## rutile NbO2
DFT-PBE results
DOS within ~0.4 eV of E_F: 0.463 states/eV per atom

## monoclinic AsIn6P5 (space group No. 8)
DFT-PBEsol results
formation energy: -0.21 eV atom⁻¹

## monoclinic AgAuNbSc2Ta (space group No. 8), 1 + 1 superlattice
SevenNet-0 (machine-learned potential) results
formation energy: -0.22 eV atom⁻¹

## hexagonal Ag2Th (space group No. 191)
r2SCAN+D3(BJ) results
formation energy: -0.15 eV atom⁻¹

## wurtzite HgSe
DFT-PBEsol results
calculated electronic band gap: 0.00 eV
lab value: HgSe (F-43m): band gap 0.0 eV (zero-gap material)

## orthorhombic CuNiRh (space group No. 44)
PET-OMat-S (machine-learned potential) results
Hill-averaged shear modulus G_H: 69.20 GPa
Hill-averaged Young's modulus: 184.8 GPa
largest normal-mode wavenumber at the simulation cell's Brillouin-zone center: 234.4 cm⁻¹
Poisson's ratio from the Hill-averaged bulk and shear moduli: 0.335
longitudinal sound velocity v_l (polycrystalline): 5.268 km s⁻¹
isotropic aggregate V_S: 2.623 km s⁻¹

## orthorhombic GeS2Se2Zn2 (space group No. 42), 3 + 3 superlattice
DFT (LDA) results
ρ_calc: 4.747 g cm⁻³
average nearest-neighbor distance ⟨d_NN⟩: 2.302 Å
unit-cell edge length a: 7.619 Å
length of lattice vector b: 7.692 Å
c-axis lattice parameter: 30.48 Å
mean S–neighbor distance (3 nearest neighbors): 2.277 Å

## Mg3S2Se (space group R3)
PET-MAD-S 1.6 (machine-learned potential) results
formation energy: -1.61 eV atom⁻¹

## NbS2, two-dimensional (2D) nanosheet, two layers, parallel, S over Nb
r2SCAN+rVV10 results
DOS within ~0.2 eV of E_F: 0.872 states/eV per atom
interlayer binding energy E_b of the two sheets: 0.345 J/m2

## AgCuIn2Se2S2 (space group C2), 1 + 1 superlattice
DFT-PBE results
ρ_calc: 5.136 g cm⁻³
average nearest-neighbor distance ⟨d_NN⟩: 2.439 Å
unit-cell edge length a: 8.221 Å
length of lattice vector b: 11.77 Å
c-axis lattice parameter: 5.833 Å
conventional unit cell angle β: 134.4 degrees

## trigonal C4Si2VW (space group No. 156), 1 + 1 superlattice
vdW-DF-cx results
remark: doubtful: it includes the strain energy of another functional's geometry
formation energy: 0.20 eV atom⁻¹

## hexagonal NiSn (space group No. 194)
DFT-r2SCAN results
average volume per atom: 17.0 A^3/atom
lab value: volume 18.18 Å³/atom (diffraction)

## IrPtCo2Si4 (space group Pm), 1 + 1 superlattice
DFT-PBEsol results
DOS within ~0.4 eV of E_F: 0.353 states/eV per atom

## tetragonal ordered Hf0.5Ti0.5O2 (space group No. 113), 2 + 2 superlattice
DFT-PBEsol results
average high-frequency dielectric constant: 6.154
isotropically averaged refractive index n(λ → ∞): 2.481
linear birefringence (e-ray index minus o-ray index): 0.142
lab value: Hf0.5Ti0.5O2 (orthorhombic, Pbcn): refractive index 2.08 (film, at 550 nm, as deposited, XPS Hf:Ti 0.48:0.52)

## Te2W, two-dimensional (2D) nanosheet, two layers, parallel, Te over W
WC results
remark: doubtful
ionisation energy: 4.76 eV

## Sc2AlBP4 (space group Pm)
PET-OMAD-S (machine-learned potential) results
formation energy: -0.56 eV atom⁻¹

## trigonal ordered Mg0.5Zn0.5O (space group No. 156), 2 + 2 superlattice
DFT-PBE results
average volume per atom: 12.3 A^3/atom

## BAlSb2 (space group P3m1)
WC results
DOS within ~0.4 eV of E_F: 0.132 states/eV per atom

## ordered In0.5Ga0.5S, two-dimensional (2D) nanosheet, two layers, turned 180°, S over a hollow
rev-vdW-DF2 results
remark: doubtful
ionisation energy: 6.51 eV

## trigonal AlAsGaP (space group No. 156), 3 + 3 superlattice
DFT-PBEsol results
average volume per atom: 21.5 A^3/atom

## zinc-blende GaSb (space group F-43m)
PET-OMAD-S (machine-learned potential) results
average volume per atom: 28.5 A^3/atom

## ZrSSe, sheet, two layers, turned 180°, S over Zr
DFT-PBE results
calculated smallest valence-to-conduction band gap at the same k-point: 1.152 eV

## Pb2Sn2S2TeSe (space group Pm), 1 + 1 superlattice
DFT-r2SCAN results
average volume per atom: 28.6 A^3/atom

## tetragonal AlInN4Sc2 (space group No. 119), 1 + 1 superlattice
SevenNet-0+D3(BJ) (machine-learned potential) results
formation energy: -1.29 eV atom⁻¹

## orthorhombic Ni2PdPtZn4 (space group No. 47), 1 + 1 superlattice
DFT-PBE results
mean Pt–neighbor distance (12 nearest neighbors): 2.709 Å

## GeS4Sb2, two-dimensional (2D) nanosheet
MS2 results
remark: doubtful
ionisation energy: 5.10 eV

## tetragonal ordered ZnSe0.5Te0.5 (space group No. 115)
AM05 results
average electron effective mass: 0.09 m₀

## monoclinic Co2PSSb2 (space group No. 6)
DFT-PBEsol results
mean Co–neighbor distance (6 nearest neighbors): 2.369 Å

## hexagonal Br3Ca2Cl3Cs2 (space group No. 187), 1 + 1 superlattice
BLYP results
remark: doubtful
harmonic mean of the directional hole effective masses: 1.742 m₀

## OZn
DFT-PBE results
harmonic mean of the directional hole effective masses: 0.403 m₀
lab value: hole mass 0.59 m_e (wurtzite)

## CdZnS2 (space group P3m1)
mBJ results
harmonic mean of the directional hole effective masses: 0.669 m₀

## InSe, two-dimensional (2D) nanosheet, two layers, turned 180°, Se over a hollow
PBEsol+D3(BJ) results
EA: 4.51 eV